aluminum by PBE -> volume 17 Å³/atom [observed: volume = 16.41 Å³/atom (diffraction)]
ordered Sn0.25Ge0.75 (P3m1) by GFN1-xTB (tight binding) -> volume 26 Å³/atom